We ran DFT-PBEsol on hcp Ru (+1% biaxial strain in the (0001) plane) and found that its lowest optical-branch frequency at the BZ center (negative for an imaginary mode) is 195.4 cm-1.

When LaScAl2O6 in R32 is calculated with RPBE, the theoretical band gap is 3.8 eV.

When a free-standing 2D crystal of PbZnTe2 (-0.5% biaxial strain in its plane) is calculated with revPBE+D3(BJ) (remark: doubtful), the electron affinity (EA) is 3.7 eV.

When HfWSiPd in Pmmm (on the lattice of HfWSiGe) is calculated with PET-OMAD-S (machine-learned potential), the lowest optical-branch frequency at the BZ center (negative for an imaginary mode) is 46.57 cm-1.

When Sc2In2AlN5 in R3m (-2.25% uniaxial strain along [0001]) is calculated with LAK, the hole effective mass (harmonic mean over directions) is 0.682 m0.

When Zn8S5Se3 in P3m1 (+1% uniaxial strain along [1-100]) is calculated with DFT-r2SCAN, the hole effective mass (harmonic mean over directions) is 0.466 m0, the E_strained − E_unstrained is 0.596 meV per atom and the uniaxial stress (+ tensile, − compressive) is 0.914 GPa.

We ran DFT-PBEsol on CrNbO4 in I-4m2 (+2% biaxial strain in the (001) plane) and found that its theoretical band gap is 0.0 eV. In experiments on unstrained CrNbO4 (alloy, P42/mnm), the band gap is 2.39 eV (UV-vis diffuse reflectance).

We ran PBE+D3(BJ) on Mo2PS2 in R-3m (at 3 GPa) and found that its electronic density of states near the Fermi level (within about 0.2 eV) is 0.648 states/eV per atom.

We ran DFT-PBE on Al2Cu in Immm and found that its theoretical band gap is 0.0 eV. As measured, Al2Cu (Al2Cu type, I4/mcm) has a band gap of 0 eV (a metal, no gap).

When Ga3AlN4 in Cm (on the lattice of In3AlN4) is calculated with optB88-vdW, the theoretical band gap is 0.5 eV. Experimentally, Al0.25Ga0.75N (alloy) has an optical gap of 4.2 eV (film, nanostructure, 10 K, approximate absorption edge, waveguide layer in GaN quantum dot heterostructure, photoluminescence excitation).

When tetradymite-type Sb2SeTe2 (+1.5% biaxial strain in the (0001) plane) is calculated with DFT (LDA), the average volume per atom is 30 Å³ per atom. As measured, unstrained Sb2SeTe2 (R-3m) has a volume of 30.32 Å³/atom (302 K, diffraction).

We ran vdW-DF-C09 on ScTe2Bi3Se in R3m and found that its theoretical band gap is 0.0 eV.